Simulation summary

Task: estimate the B3PW91 result for B4BiAsSb2 [Amm2, orthorhombic] (+1.6% biaxial strain parallel to (001)).
Answer: theoretical Eg^dir 1.407 eV and median of the energy distribution of optical transitions 5.748 eV

Task: estimate the B1WC result for Se2Br [C2/m, monoclinic].
Answer: theoretical Eg^dir 1.615 eV

Task: estimate the HSE06 result for MgB2GeO6 [R-3, rhombohedral] (at p = 4 GPa).
Answer: theoretical Eg^dir 7.049 eV and median of the energy distribution of optical transitions 14.68 eV

Q: What does Hartree-Fock give for Ba4Bi2Se [I4/mmm, tetragonal]?
A: The theoretical Eg^dir is 5.066 eV.

Q: What does PBEsol give for BeGePSb [Cc, monoclinic] (remark: doubtful: the gap is so narrow that the bands may be crossed or inverted)?
A: The theoretical Eg^dir is 0.446 eV.

Task: estimate the CAM-B3LYP result for monoclinic Ba2BiTaO6 (-1.5% biaxial strain parallel to (010)).
Answer: theoretical Eg^dir 6.542 eV
Experimentally, Ba2BiTaO6 (R-3) has a band gap of 3.2 eV (film, 40 nm, optical absorption).

Q: What does HSE03 give for SnCdSSe [P2/m, monoclinic]?
A: The theoretical Eg^dir is 0.548 eV and the median of the energy distribution of optical transitions is 3.424 eV.

Q: What does MS0 give for SiO2 [P21] (+4.5% shear strain between [100] and [010])?
A: The theoretical Eg^dir is 6.232 eV.
Experiment gives unstrained SiO2 (P42/mnm) an optical gap of 8.75 eV (single crystal, 290 K, optical absorption threshold).

Q: What does HSE06 give for Ca3Sc2O6 [I4/mmm, tetragonal] (lattice parameters set to Ca3Al2O6 values)?
A: The theoretical Eg^dir is 4.581 eV and the hole effective mass (harmonic mean over directions) is 1.042 m₀.

Q: What does rev-vdW-DF2 give for SO2 [P21, monoclinic] (at p = 0.5 GPa)?
A: The theoretical Eg^dir is 2.807 eV.

Q: What does HSE03 give for a 2D form of Hf2SSe3?
A: The theoretical Eg^dir is 1.317 eV.

Task: estimate the PBEsol result for Ti2Pd2GaSb [Ama2] (at 2.5 GPa).
Answer: theoretical Eg^dir 0.608 eV

Task: estimate the evGW0@r2SCAN result for KGaTe2 [I-42d, tetragonal].
Answer: theoretical Eg^dir 2.732 eV

Task: estimate the LDA result for Al6As5Sb [Pm, monoclinic].
Answer: theoretical Eg^dir 0.815 eV

Task: estimate the optB88-vdW result for Sn6H18F2N2Pd [C2/m, monoclinic].
Answer: theoretical Eg^dir 2.123 eV

Task: estimate the HSE06 result for MoW2Se4Te2 [P3m1, trigonal].
Answer: theoretical Eg^dir 1.251 eV

Task: estimate the ωB97X result for AsSe2 [C2/m, monoclinic].
Answer: theoretical Eg^dir 5.753 eV

Q: What does r2SCAN50 give for KAlBiH [P3m1, trigonal]?
A: The theoretical Eg^dir is 3.590 eV.

Task: estimate the optB86b-vdW result for tetragonal CsPbBr3.
Answer: theoretical Eg^dir 1.867 eV

Task: estimate the N12-SX result for Cu2HgSnS4 [I-42m, tetragonal] (-3% biaxial strain parallel to (001)).
Answer: theoretical Eg^dir 0.847 eV
Measurements on unstrained Cu2HgSnS4 (I-42m) find a band gap of 0.9 eV (powder, diffuse reflectance).

Task: estimate the LAK result for La2As4O8BrCl [I4/mmm, tetragonal].
Answer: theoretical Eg^dir 1.341 eV

Q: What does r²SCAN give for Rb2TiClBr5 [I4mm, tetragonal] (lattice parameters set to Rb2ZrClBr5 values)?
A: The theoretical Eg^dir is 1.828 eV.

Q: What does r²SCAN give for LiCd2GaS4 [I-42m, tetragonal]?
A: The theoretical Eg^dir is 2.502 eV.

Task: estimate the B3LYP result for SiGe [P-4m2, tetragonal].
Answer: theoretical Eg^dir 1.772 eV and median of the energy distribution of optical transitions 5.122 eV

Task: estimate the RS-DDH result for Ca2AuO2Cl [R-3m, rhombohedral] (+1% biaxial strain parallel to (0001)).
Answer: theoretical Eg^dir 4.858 eV

Task: estimate the r2SCAN0 result for MgGaAlSe2STe [P1, triclinic].
Answer: theoretical Eg^dir 3.893 eV

Task: estimate the r2SCANh result for MgB4 [Pnma, orthorhombic] (+3.6% biaxial strain parallel to (001)).
Answer: theoretical Eg^dir 0.889 eV

Q: What does HSE06 give for Ba2SnGeO6 [P4/mmm]?
A: The theoretical Eg^dir is 2.177 eV.

Task: estimate the LDA (VWN) result for Th4N2Sb2SO [C222, orthorhombic] (lattice parameters set to Th4N2Bi2SO values).
Answer: theoretical Eg^dir 0.284 eV

Q: What does PBEsol0 give for CdI2-type NiO2 (-0.8% [1-100] uniaxial strain)?
A: The theoretical Eg^dir is 3.683 eV.

Task: estimate the PBEsol result for BaPbO2 [P4/mmm, tetragonal].
Answer: theoretical Eg^dir 0.543 eV

Task: estimate the evGW0@r2SCAN result for Rb3K2AuSb2 [R-3m].
Answer: theoretical Eg^dir 2.230 eV